Sc₂InN₃ [Amm2] by HSE06 hybrid DFT => calculated widest gap near the Fermi level 2.121 eV, calculated gap between filled and empty levels 2.121 eV
strontium titanium trioxide [P6₃/mmc] by HSE06 hybrid DFT => calculated widest gap near the Fermi level 3.348 eV, calculated gap between filled and empty levels 3.348 eV [observed: SrTiO3 (perovskite, Pm-3m): band gap = 3.25 eV (ellipsometry)]
HgCd₂S₃ [I4̄m2] by r2SCAN meta-GGA => calculated widest gap near the Fermi level 0.882 eV, calculated gap between filled and empty levels 0.882 eV
Na4BrCl3 [Pm-3m], Te substituting for Cl, 1 in 12 by DFT-LDA => calculated widest gap near the Fermi level 2.925 eV, calculated gap between filled and empty levels 0.000 eV